Simulation summary

In₂TeSe (P6̄m2) by derived from AMSET without the carriers' screening of phonons (r²SCAN's bands fitted to HSE06's, with spin-orbit coupling), and from the phonons' Boltzmann equation (r²SCAN+rVV10) -> peak n-type ZT at 600 K with the lattice thermal conductivity scaled from 300 K 0.114
LiGaW₂O₈ (P2/c) by HSE06+D3 -> average volume per atom 10.4 Å³ per atom
MgAl₂GeN₄ (Pmn2₁), temperature: 300, bands: hse06, carriers: holes, doping: 19 by perturbation theory (r²SCAN) -> ε_inf specified in the AMSET settings 4.4
Nb₄Fe₄Si₇(301) surface (I4/mmm) by r²SCAN -> surface energy γ 2.28 J m⁻²
Hf₃SiC(001) surface (Cmcm) by r²SCAN -> surface energy γ 2.38 J m⁻²
Cu₂SnSe₂S (Cmc2₁) by r²SCAN -> G-modulus 26 GPa, E 69 GPa
Gd₃Al₅O₁₂ (GdAG) (Ia3̄d) by r²SCAN -> bulk modulus K 185 GPa
Fe3Ni2 (R-3m) by r²SCAN -> largest site-resolved magnetic moment 3.00 μB, saturation magnetic polarisation Js 2.08 T, abs((N_↑ − N_↓)/(N_↑ + N_↓)) at EF 71 %, E(lowest non-FM order) − E(FM) 103 meV per magnetic atom; vs observed: Fe0.6Ni0.4 (alloy, Fm-3m): ordered moment = 2.44 μB (polycrystal, for Fe, 298 K, disordered, neutron scattering); Fe0.6Ni0.4 (alloy, L1_0, P4/mmm): saturation magnetisation = 1.847 T (film)
NiSnF₄ (C2/c) by r²SCAN+U -> ρ 5.39 g cm⁻³, E_compound − E_competing phases 27 meV/atom
Ti₃WN₆ (Cmc2₁) by Boltzmann equation in r²SCAN -> off-diagonal fraction κOD/κL at 300 K (BTE, r2SCAN) 12.39 %, κL anisotropy (max/min) at 300 K from the r²SCAN phonon BTE 2.37, κ_lat along the lowest-conductivity axis (T = 300 K, BTE, r²SCAN) 2.73 W m⁻¹ K⁻¹, average phonon linewidth-to-frequency ratio at 300 K from the Boltzmann transport equation with r2SCAN 2.35 %, isotropic average of the lattice thermal conductivity tensor at 300 K (Boltzmann transport, r2SCAN meta-GGA) 5.04 W m⁻¹ K⁻¹, isotropically averaged lattice contribution to the thermal conductivity for a crystallite size of 20 nm at 300 K (DFT, r2SCAN) 2.88 W m⁻¹ K⁻¹
Tl2HfSeS2 (P21/m) by r²SCAN -> e-ph coupling parameter for 0.1 doped holes per atom using the r²SCAN functional 0.74, ω_log (r2SCAN, 0.1 holes/atom) 4.1 meV, r2SCAN-based critical temperature for superconductivity in anisotropic theory under p-type doping of 0.1 holes per atom 1.7 K, r2SCAN-calculated critical temperature for superconductivity at a hole doping level of 0.1 per atom 1.6 K
Y5AsS4 (Immm) by r²SCAN -> r2SCAN pairing gap variation over the Fermi surface, with spin-orbit correction if any 68 %, London penetration depth λL in the clean limit 43 nm, intrinsic coherence length ξ0 (r²SCAN, SOC-corrected where applicable) 360 nm, λ⟨ω²⟩ (r2SCAN, with any SOC correction) 196 meV², Allen-Dynes logarithmic average frequency ωln (r2SCAN, any SOC correction included) 15.3 meV
Ag₂MgGeS₄ (I4̄) by ensemble Monte Carlo (on r²SCAN's valleys corrected by HSE06) -> mean electron velocity over the first 50 nm of travel (E = 100 kV/cm) 1.91 10⁷ cm/s, drift velocity of electrons in an electric field of 100 kV/cm 1.43 10⁷ cm/s
alpha-NaVO₂ by r²SCAN -> G-modulus 85 GPa, E 208 GPa
Ti2Ni-type Mg₂Pd by r²SCAN, from the optical spectrum -> conduction-electron plasma energy 4.45 eV
Zr₄CN (Imma) by r²SCAN -> E_f -1.03 eV/atom
InAlSb₂ (I4̄2d) by HSE06 -> calculated Eg^dir 1.34 eV
scheelite hafnium germanate by G₀W₀@r²SCAN, with spin-orbit coupling where it matters, at 300 K -> m*_DOS (holes, G0W0) 6.77 m_0
ZnWO4 (P2/c), temperature: 300 by HSE06 -> lattice thermal conductivity (LTC) along the highest-LTC direction, HSE06-BTE, 300 K 5.54 W m⁻¹ K⁻¹, mean lattice contribution to the thermal conductivity at 300 K with all elements monoisotopic (Boltzmann equation, HSE06) 3.67 W m⁻¹ K⁻¹, relative contribution of four-phonon processes to the scattering of heat-carrying modes at 300 K, from the Boltzmann transport equation with HSE06 11.3 %, phonon MFP at 50% of cumulative κL at 300 K from the HSE06 Boltzmann transport equation 8.1 nm, κL along a at 300 K (HSE06, BTE) 3.55 W m⁻¹ K⁻¹, lattice thermal conductivity along the b axis at 300 K from the Boltzmann transport equation with HSE06 1.94 W m⁻¹ K⁻¹; vs observed: thermal conductivity = 4.54 W/(m K) (along c, 300 K, steady-state longitudinal heat flow)
CdBeS2 (Pna21) by HSE06 -> calculated Eg^dir 3.64 eV
YInO3 (I212121), (110) surface by r²SCAN -> surface energy γ 1.25 J m⁻²
KTbTe₄(111) surface (P4/nbm) by r²SCAN -> surface energy γ 0.40 J m⁻²
V₄BeC₂ (Cmcm) by r²SCAN -> G-modulus 138 GPa, E 344 GPa
MnRh4 (I4/m) by r²SCAN+DMFT at 600 K with a fixed double counting, paramagnetic, with an assumed rate for phonons -> DMFT resistivity at 600 K 48 uOhm cm, thermopower at 600 K from DMFT 5.7 uV/K